crystal; symmetry; system; experimental value; method; result
Nd2O2Te; P-3m1; -; -; MACE-MPA-0 (machine-learned potential); formation energy -2.92 eV per atom
boron arsenide; -; ultrathin sheet; -; PET-OMAD-S+D3(BJ) (machine-learned potential); lowest optical phonon at the zone centre (negative if imaginary) 212.8 cm⁻¹
AsAl2BN4; Pm; -; -; DFT (PBE); hole mass (harmonic mean over directions) 1.287 m_e
InGa3Se3S; P3m1; -; -; rev-vdW-DF2; volume 25.2 Å³ per atom
Li-Au-Sn compound Li2AuSn; F-43m; -; -; DFT (PBEsol); formation energy -0.57 eV per atom
In4Se3S; -; sheet; -; DFT-LDA; hole mass (harmonic mean over directions) 4.187 m_e
Sr2OTe; R-3m; -; -; DFT (PBE); computed band gap 1.08 eV
niobium molybdenum nitride NbMoN2; P-3m1; -; -; DFT (PBE); lowest optical phonon at the zone centre (negative if imaginary) 188.8 cm⁻¹
Nb3AlC2; P63/mmc; -; -; PET-OMat-S (machine-learned potential); volume 13.7 Å³ per atom
half-Heusler LuNiSb; -; +2.4% (111) biaxial strain; unstrained LuNiSb (F-43m): volume = 20.04 Å³/atom (diffraction); MACE-MPA-0 (machine-learned potential); volume 21.0 Å³ per atom
Na2HgFeF7; Ima2; -; -; DFT (r2SCAN); net magnetic moment 0.00 μB per atom
magnesium cadmium sulfide MgCd2S3; P6_3mc; -; -; DFT-LDA; volume 23.8 Å³ per atom